Simulation summary

| Crystal | Space group | Theory | Result | lab value |
|---|---|---|---|---|
| K2MgV2O7 (potassium magnesium vanadium oxide) | P42/mnm | r²SCAN shifted to the HSE06 gap | static index of refraction (electronic only) 1.75; clamped-ion dielectric permittivity ε(∞) 3.07; optical constant n at 589 nm 1.79; long-wavelength birefringence 0.054; birefringence at 589 nm 0.055; Abbe number 29 | - |
| PdPtF6 (palladium platinum fluoride) | P21/c | r²SCAN | avg. spin mag. moment per Pd (own + induced) 2 Bohr magnetons | - |
| Ba2LaInSe5 (barium lanthanum indium selenide) | Cmc21 | r²SCAN+rVV10 | pressure derivative of the band gap -15.1 meV/GPa; theoretical hydrostatic deformation potential of the gap (dE_g/dlnV) 0.56 eV; theoretical direct band gap deformation potential ∂Eg,dir/∂ln V 0.56 eV; modulus of hydrostatic compression 37.0 GPa | - |
| ZrSi2 | Pnma | r²SCAN | B0 118 GPa | - |
| Y3Co2Ge7 (yttrium cobalt germanide) | Cmmm | r²SCAN | DOS at the Fermi level 0.49 per eV per atom | - |
| intermetallic Y2Pd3Au3 | R32 | r²SCAN | average volume of yttrium atoms by Bader partitioning 13.7 Å³; average volume of palladium atoms by Bader partitioning 19.6 Å³; average volume of gold atoms by Bader partitioning 22.1 Å³ | - |
| KZnPuTe3 | Cmcm | HSE | theoretical band gap 1.59 eV | - |
| Sb2Sn2Te5 | P-3m1 | r²SCAN+rVV10 | σ_abs/V for a small spherical nanoparticle in water at λ = 400–700 nm 9.4 μm²/μm³; σ_abs/V for a small spherical nanoparticle in water at λ = 700–1350 nm 2.4 μm²/μm³ | - |
| FeNi | Pmma | r²SCAN | Drude plasma energy ħΩ_p 6.81 eV; √⟨v_F²⟩ 6.27 ×10⁵ m/s; bulk resistivity × electron mean free path 8.04 ×10⁻¹⁶ Ω m²; minimum unscreened plasma frequency 6.32 eV; max. plasma freq. 7.59 eV; ρ0λ along the best axis 5.58 ×10⁻¹⁶ Ω m² | - |
| intermetallic La3NiSn | P63/mmc | r²SCAN | Drude plasma energy ħΩ_p 2.73 eV; √⟨v_F²⟩ 2.52 ×10⁵ m/s; bulk resistivity × electron mean free path 18.7 ×10⁻¹⁶ Ω m²; minimum unscreened plasma frequency 2.16 eV; max. plasma freq. 3.62 eV; ρ0λ along the best axis 11.8 ×10⁻¹⁶ Ω m² | - |
| H8N2O8S2 | P21/c | r²SCAN+rVV10 | atomic volume 9.0 Å³/atom | volume 9.40 Å³/atom (118 K, diffraction) |
| intermetallic Hf6NiAl2 | P-62m | r²SCAN | ⟨q_Bader⟩(Hf) 0.80 e; ⟨q_Bader⟩(Ni) -2.10 e; ⟨q_Bader⟩(Al) -1.33 e | - |
| Rb2NiPd3F12 (rubidium nickel palladium fluoride) | C2 | HSE | largest sphere-integrated Ni moment magnitude 1.74 Bohr magnetons; largest sphere-integrated Pd moment magnitude 1.43 Bohr magnetons; largest sphere-integrated F moment magnitude 0.10 Bohr magnetons | - |
| K5NaO2Se | P4/mmm | r²SCAN+rVV10 | in-plane (ab) electron effective mass 0.56 m₀; c-axis electron effective mass 0.50 m₀ | - |
| intermetallic Ba5Pd2In | I4/mcm | r²SCAN | Pd–Pd nearest-neighbor distance 2.87 Å; distance between the nearest barium and palladium atoms 3.37 Å; distance between the nearest barium and indium atoms 3.73 Å | - |
| intermetallic Ir3Ga5 | P-4n2 | r²SCAN | average volume of iridium atoms by Bader partitioning 19.8 Å³; average volume of gallium atoms by Bader partitioning 12.3 Å³ | - |